First-principles data

CsCl-type ZrCu
functional: LDA
lattice constant a: 3.192 Å
density: 7.902 g/cm³
mean distance to the nearest neighbour: 2.764 Å
shortest distance from Cu to its first shell of neighbours: 2.764 Å
longest distance from Cu to its first shell of neighbours: 2.764 Å
experimental value: a = 3.256 Å (reference value quoted for comparison with XRD); ZrCu (amorphous): density = 7.404 g/cm³